alpha-Ti | DFT (r2SCAN) | density of states within about 0.2 eV of the Fermi level 0.940 states/eV per atom | mean Fermi velocity 2.967 10⁵ m/s | shear modulus (Hill average) 52.55 GPa | Young's modulus (Hill average) 137.1 GPa | elastic constant C11 187.6 GPa | elastic constant C12 89.14 GPa [experimental value: shear modulus 45 GPa (298 K, annealed), Young's modulus 117 GPa (hcp), C11 162.4 GPa (hcp, single crystal, 298 K), C12 92 GPa (hcp)]
rhombohedral PbSc₂S₄ in R3̄m | r2SCAN+rVV10 | volume 22.7 Å³ per atom [experimental value: PbSc2S4 (Pnma): volume 21.40 Å³/atom (diffraction)]